Simulation summary

* IrCo7Li8C32O32 [P-43m]: r²SCAN net magnetic moment μ 0.0 Bohr magnetons per atom
* Lu17Al15O48 [P-1]: r²SCAN net magnetic moment μ 0.0 Bohr magnetons per atom
* Pd2NiGeSi2 [Pnma], NSP calculation: r²SCAN enthalpy of formation -0.4 eV per atom
* Fe2ScSi2 [I4/mmm]: r²SCAN shear elastic modulus 63 GPa, E-modulus 163 GPa
* Rh2Y2NaO7 [Cmc21], (100)-oriented surface: the study of a molecule's splitting in DFT (r2SCAN, on a path from the gas that only a learned potential relaxed) (remark: on (100)) energy barrier for dissociating gaseous H2O on the surface (r²SCAN) 0.00 eV
* ZrGa11O18 [Cm]: r²SCAN bulk modulus B_0 163 GPa
* Ca2Ni3O8 [C2/m], (31-1) surface, no spin: r2SCAN+U+rVV10 surface energy γ 1.3 J/m²
* strontium metavanadate (SrV2O6) [Pnma]: r²SCAN net magnetic moment μ 0.0 Bohr magnetons per atom
* Ti5BSb3 [P63/mcm]: GGA-PBEsol shear elastic modulus 90 GPa, E-modulus 220 GPa
* Cd2SiO4 [R-3]: the study of doping limits (r2SCAN, against HSE06's band edges) p-type doping limit above the VBM 2.02 eV, n-type doping limit (E_CBM − E_F) -0.40 eV
* chalcopyrite cadmium germanium diarsenide, start: r²SCAN: GW (G0W0 from r2SCAN) calculated band gap 0.4 eV [observed: band gap = 0.53 eV]
* Mo2Ti6N9 [Immm]: r²SCAN area-averaged γ of the equilibrium crystal shape (ECS) 1.15 J/m², surface area fraction of the dominant form on the equilibrium crystal shape 70 %, particle flatness (Wulff model) 1, equilibrium crystal shape (ECS) elongation 1.17, Wadell sphericity of the Wulff polyhedron 0.80, formation energy of a 5 nm nanoparticle -1.377 eV per atom
* TaGaF6 [P1]: r²SCAN shear elastic modulus 6 GPa, E-modulus 16 GPa
* Ti4C3N [Pm-3m]: GGA-PBEsol density ρ 5.16 g/cm^3, ΔE vs. competing phases -3 meV atom⁻¹, N(E_F) 0.24 per eV per atom
* Hf11Sc3C13 [R-3m]: r²SCAN bulk modulus B_0 208 GPa
* Mo2Rb3O8 [C2/c]: r2SCAN+U calculated minimum direct energy gap 1.73 eV